DFT results

NbAs (space group I41md, #109) (-1.2% biaxial strain parallel to (100)) was studied in SOGGA11, where its volume equals 17.5 Å³/atom. As measured, unstrained NbAs (I41md) has a volume of 17.39 Å³/atom (diffraction).
ordered TaSi0.5Ge1.5 (space group P3m1, #156) was studied in PBEsol, where its volume equals 22.3 Å³/atom.